r2SCAN meta-GGA gives Ga on the Cd site (Ga_Cd) in Pt₅CdP (space group P4/mmm) (substitution level 1/4) a lattice constant a of 3.923 Å, a lattice constant c of 7.075 Å, a mean distance from the doped site to its 12 nearest neighbours of 2.800 Å and a change in volume per atom of -0.989 %.
r2SCAN meta-GGA predicts that Pb on the Al site (Pb_Al) in Co₂Al₂Si (space group P3̄m1) (substitution level 1/12) has a lattice constant a of 3.881 Å, a lattice constant c of 4.973 Å, a mean distance from the doped site to its 11 nearest neighbours of 2.754 Å and a change in volume per atom of 2.409 %.
r2SCAN meta-GGA predicts that AgAl₇ (space group R3̄m) has a lattice constant a of 2.848 Å and a lattice constant c of 54.97 Å.
r2SCAN meta-GGA gives Mg on the Si site (Mg_Si) (site 9 of 11) in Ge₄Si₁₁C (space group Pm) (substitution level 1/22) (remark: doubtful: the cell, or its vacuum, may be too small for this result) a lattice constant a of 6.570 Å, a lattice constant b of 3.773 Å, a lattice constant c of 12.74 Å, a mean distance from the doped site to its 4 nearest neighbours of 2.647 Å and a change in volume per atom of 0.355 %.
r²SCAN+D3(BJ) gives paraelectric SbSI (space group Pnma) a lattice constant a of 8.657 Å, a lattice constant b of 4.085 Å and a lattice constant c of 10.25 Å. In experiments on it, a = 8.533, b = 4.104, c = 10.142 Å (powder, 300 K, synchrotron XRD, on the paper's own axes).
r2SCAN meta-GGA predicts that Y on the Zr site (Y_Zr) in K₂Li₂ZrTe₄ (space group C2) (substitution level 1/4) has a lattice constant a of 6.611 Å, a lattice constant b of 14.44 Å, a lattice constant c of 6.587 Å, a mean distance from the doped site to its 4 nearest neighbours of 2.895 Å and a change in volume per atom of 0.059 %.
r²SCAN+D3(BJ) predicts that TaSn₃SSe₇ (space group Pm) has a lattice constant a of 6.167 Å, a lattice constant b of 3.716 Å, a lattice constant c of 13.38 Å, a density of 6.077 g/cm³, a mean distance to the nearest neighbour of 2.626 Å and a β of the conventional cell of 90.43 °.
r2SCAN meta-GGA predicts that S substituting for Sb in Al7P4Sb3 (space group R3) (1 in 12) has a lattice constant a of 10.74 Å, a lattice constant c of 9.931 Å, a mean distance from the doped site to its 4 nearest neighbours of 2.493 Å and a change in volume per atom of -1.496 %.
r2SCAN meta-GGA gives Li substituting for P (site 1 of 2) in CdP2 (space group Pna21) (1 in 16) a lattice constant a of 10.03 Å, a lattice constant b of 5.401 Å, a lattice constant c of 5.215 Å, a mean distance from the doped site to its 2 nearest neighbours of 2.356 Å and a change in volume per atom of 0.587 %.
r2SCAN meta-GGA gives Hf₃ZrBi₂As₂ (space group P3m1) a lattice constant a of 3.946 Å and a lattice constant c of 13.40 Å.
r2SCAN meta-GGA gives Cd substituting for Al in AuAl (space group Cmcm) (1 in 12) a lattice constant a of 3.201 Å, a lattice constant b of 10.42 Å, a lattice constant c of 4.108 Å, a mean distance from the doped site to its 13 nearest neighbours of 3.044 Å and a change in volume per atom of 1.448 %.
r2SCAN meta-GGA predicts that Y substituting for Ba (9-fold site) in Ba3Hf2O7 (space group I4/mmm) (1 in 6) has a lattice constant a of 4.148 Å, a lattice constant c of 21.54 Å and a change in volume per atom of -1.729 %.
r2SCAN meta-GGA predicts that a 2D sheet of ordered InTe₀.₇₅S₀.₂₅ has a lattice constant a of 4.228 Å, a lattice constant b of 7.299 Å, a mean distance to the nearest neighbour of 2.726 Å, a height between the outermost atoms of 5.657 Å and a mean distance from Te to its 3 nearest neighbours of 2.838 Å.
r2SCAN meta-GGA predicts that Ru substituting for Si in ilmenite-type ZnSiO3 (space group R-3) (1 in 8) has a lattice constant a of 4.807 Å, a lattice constant c of 13.77 Å, a mean distance from the doped site to its 6 nearest neighbours of 1.977 Å and a change in volume per atom of 2.495 %.
r2SCAN meta-GGA gives MoRh₂Al (space group P4/mmm) a lattice constant a of 2.823 Å, a lattice constant c of 6.949 Å, a density of 9.854 g/cm³, a mean distance to the nearest neighbour of 2.604 Å and a shortest distance between two atoms of 2.559 Å.
r2SCAN meta-GGA predicts that Fe on the Ni site (Fe_Ni) in RhNiCu₂Al₄ (space group C2) (substitution level 1/4) has a lattice constant a of 5.885 Å, a lattice constant b of 11.72 Å, a lattice constant c of 2.954 Å, a mean distance from the doped site to its 8 nearest neighbours of 2.499 Å and a change in volume per atom of 0.227 %.